{"formula": "ordered LiCl0.75Br0.25", "sg": "#12", "xc": "MACE-MPA-0 (machine-learned potential)", "remark": "without LO-TO splitting", "ω_max(Γ) [1/cm]": 375}
{"formula": "O9Pb3Ti2Zr", "sg": "#8", "xc": "DFT (LDA)", "remark": "without LO-TO splitting", "ω_max(Γ) [1/cm]": 823}
{"formula": "PbMgSeTe", "sg": "R3m", "xc": "PET-MAD-S 1.6 (machine-learned potential)", "remark": "without LO-TO splitting", "ω_max(Γ) [1/cm]": 204}
{"formula": "CdI2-type Se2Sn", "case": "biaxially strained by -1% in the (0001) plane", "xc": "PBE+D3(BJ)", "remark": "without LO-TO splitting", "ω_max(Γ) [1/cm]": 247}
{"formula": "NbO2", "sg": "#136", "case": "keeping the VO2 lattice", "xc": "DFT-PBE", "remark": "without LO-TO splitting", "ω_max(Γ) [1/cm]": 882}
{"formula": "LuSc2N3", "sg": "P-3m1", "xc": "PET-OMat-S (machine-learned potential)", "remark": "without LO-TO splitting", "ω_max(Γ) [1/cm]": 625}
{"formula": "Sc4Fe2InAl", "sg": "Pmmm", "xc": "PET-OMat-S (machine-learned potential)", "remark": "without LO-TO splitting", "ω_max(Γ) [1/cm]": 308}
{"formula": "ordered Sc0.25Al0.25Ga0.5N", "sg": "#160", "xc": "DFT-PBE", "remark": "without LO-TO splitting", "ω_max(Γ) [1/cm]": 689}
{"formula": "tetragonal O3SnTi", "xc": "DFT-PBEsol", "remark": "without LO-TO splitting", "ω_max(Γ) [1/cm]": 769, "measured": "O3SnTi (R-3): highest zone-centre phonon = 706 cm⁻¹ (powder, 300 K, Raman)"}
{"formula": "ordered Ga0.5Al0.5As0.75Sb0.25", "sg": "#6", "case": "keeping the Ga2Al2P3Sb lattice", "xc": "MACE-MPA-0 (machine-learned potential)", "remark": "without LO-TO splitting", "ω_max(Γ) [1/cm]": 377}
{"formula": "C15 Au2Na", "case": "biaxially strained by -1% in the (001) plane", "xc": "DFT-PBE", "remark": "without LO-TO splitting", "ω_max(Γ) [1/cm]": 194}
{"formula": "alpha-GeTe", "sg": "R3m", "xc": "DFT-PBE", "remark": "without LO-TO splitting", "ω_max(Γ) [1/cm]": 138, "measured": "highest zone-centre phonon = 123 cm⁻¹ (Raman)"}
{"formula": "AgGa3La", "sg": "#119", "xc": "PET-MAD-S 1.6 (machine-learned potential)", "remark": "without LO-TO splitting", "ω_max(Γ) [1/cm]": 215}
{"formula": "ordered KAgSe0.5Te0.5", "sg": "#99", "xc": "PET-OMat-S+D3(BJ) (machine-learned potential)", "remark": "without LO-TO splitting", "ω_max(Γ) [1/cm]": 148}
{"formula": "GaSb", "sg": "#216", "case": "keeping the GaBi lattice", "xc": "PET-OMAD-S (machine-learned potential)", "remark": "without LO-TO splitting", "ω_max(Γ) [1/cm]": 187, "measured": "unstrained GaSb (zinc blende, F-43m): highest zone-centre phonon = 225.6 cm⁻¹ (Raman scattering)"}
{"formula": "MnCdZn2O4", "sg": "Pm", "xc": "MACE-MPA-0 (machine-learned potential)", "remark": "without LO-TO splitting", "ω_max(Γ) [1/cm]": 488}